crystal & space group & case & functional & remark & formation energy per atom [eV per atom] & experiment \\
\hline
PbTiCl$_{3}$I$_{3}$ & P3 & - & DFT (LDA) & - & -1.35 & - \\
orthorhombic-I ZrO$_{2}$ & - & - & DFT (LDA) & doubtful: it includes the strain energy of another functional's geometry & -3.85 & ZrO2 (phase not stated): formation enthalpy -1097.5 kJ/mol (298 K) \\
Au4Al5Ga3 & P-43m & - & DFT-r2SCAN & - & -0.39 & - \\
AuCuSn$_{8}$ & C222 & - & PET-OMat-S (machine-learned potential) & - & -0.04 & - \\
MnP-type PtGe & - & - & DFT (LDA) & doubtful: it includes the strain energy of another functional's geometry & -0.50 & formation enthalpy -90.79 kJ/mol, or -0.4705 eV/atom (direct synthesis calorimetry) \\
VGaO3 & R32 & - & DFT-PBEsol & - & -2.10 & - \\
Co$_{3}$Fe$_{3}$P$_{4}$ & Pmm2 & - & DFT-PBE & - & -0.45 & - \\
CaPtGa & Pnma & - & DFT (LDA) & doubtful: it includes the strain energy of another functional's geometry & -0.92 & - \\
CrMoAs2I2 & - & sheet & DFT (LDA) & doubtful: the cells may differ in a second way, such as a distortion that only some of them made, so their differences needn't come from the stated change & -0.09 & - \\
CoPd & C2/m & - & PET-OMat-S (machine-learned potential) & - & 0.05 & - \\
HfZrSe2Te2 & Pm & - & PET-OMAD-S (machine-learned potential) & doubtful: it includes the strain energy of another functional's geometry & -1.10 & - \\
AgCu$_{3}$O$_{2}$ & R$\bar{3}$m & - & MACE-MPA-0 (machine-learned potential) & - & -0.44 & - \\